Calculated properties

Within r2SCAN+rVV10, InBr<sub>3</sub> (C2/m) is found to have a calculated bandgap energy of 3.01 eV.
Within PET-OMAD-S (machine-learned potential), Heusler TiCu<sub>2</sub>Al is found to have a mean atomic volume of 13.2 Å³ per atom. Measurements on it find a volume of 13.66 Å³/atom (diffraction).
MgYZn<sub>2</sub>Al (I-4m2) was studied in r2SCAN meta-GGA, where its D<sub>calc</sub> equals 4.625 g/cm3, its mean nearest-neighbour distance equals 2.639 Å, its lattice constant a equals 4.195 Å, its length of lattice vector c equals 11.05 Å and its mean distance d<sub>avg</sub> of the 8 nearest atoms from the Al site equals 2.795 Å.
Within r2SCAN meta-GGA, Li<sub>2</sub>PtH<sub>4</sub> (I4/mmm) is found to have a formation energy from the elements of -0.49 eV/atom.